DFT results

## TaW (Pm-3m)
PET-OMat-S (machine-learned potential) results
bulk modulus: 236 GPa

## AlGaN2 (P3m1)
DFT (PBE) results
bulk modulus: 183 GPa

## FeSi (P213), on the lattice of RuSi
DFT (PBE) results
bulk modulus: 63 GPa
measured: unstrained FeSi (B20, P213): bulk modulus = 172 GPa (powder, X-ray diffraction in multianvil apparatus)

## LiScO2 (P41212)
DFT (PBEsol) results
bulk modulus: 70 GPa

## NaSr2SiCl (P4mm)
PET-MAD-S 1.6 (machine-learned potential) results
bulk modulus: 18 GPa

## TaMo3N4 (P-3m1)
PET-OMat-S (machine-learned potential) results
bulk modulus: 349 GPa

## MgCdS2 (I-42d)
DFT-LDA results
bulk modulus: 68 GPa

## Pt2Ni2GeSi3 (Pm)
PET-OMat-S (machine-learned potential) results
bulk modulus: 157 GPa

## wurtzite MgTe
DFT (PBEsol) results
bulk modulus: 36 GPa

## L12 Pd3Fe (Pm-3m)
MACE-MPA-0 (machine-learned potential) results
bulk modulus: 171 GPa
measured: bulk modulus = 188 GPa (atomically ordered cubic (Cu3Au type), single crystal, high-pressure single-crystal neutron diffraction)

## Al12P6As3BiSb2 (P1)
PET-OMat-S+D3(BJ) (machine-learned potential) results
bulk modulus: 71 GPa

## Mg3CdZn2S6 (P3m1)
DFT (PBE) results
bulk modulus: 59 GPa

## Mg2SnSiAs4 (I-4)
SevenNet-0 (machine-learned potential) results
bulk modulus: 46 GPa

## Ti2MoGeSi5 (Cm)
PET-OMat-S (machine-learned potential) results
bulk modulus: 141 GPa

## Fe3Pd (C2/m)
MACE-MPA-0 (machine-learned potential) results
bulk modulus: 132 GPa

## In2GaAlS6 (P-6m2)
DFT (PBEsol) results
bulk modulus: 83 GPa

## FeScO3 (R32)
MACE-MPA-0 (machine-learned potential) results
bulk modulus: 173 GPa

## C15 ZrV2
DFT (PBE) results
bulk modulus: 140 GPa
measured: bulk modulus = 135.1 GPa (resonant ultrasound spectroscopy)

## ScNiP (F-43m)
MACE-MPA-0 (machine-learned potential) results
bulk modulus: 139 GPa

## FePdB2 (Amm2)
PET-OMat-S (machine-learned potential) results
bulk modulus: 221 GPa

## ZrZn2Ga (P4/mmm)
DFT (PBEsol) results
bulk modulus: 115 GPa

## Bi2CoAlO6 (P4/mmm)
MACE-MPA-0 (machine-learned potential) results
bulk modulus: 142 GPa

## δ′-NbN (P63/mmc), started as NiAs type
DFT (PBE) results
bulk modulus: 306 GPa
measured: NbN (hexagonal epsilon-NbN, P63/mmc): bulk modulus = 373.3 GPa (ceramic, 300 K, ultrasonic interferometry)

## Al3P2As (P-3m1)
DFT (PBEsol) results
bulk modulus: 101 GPa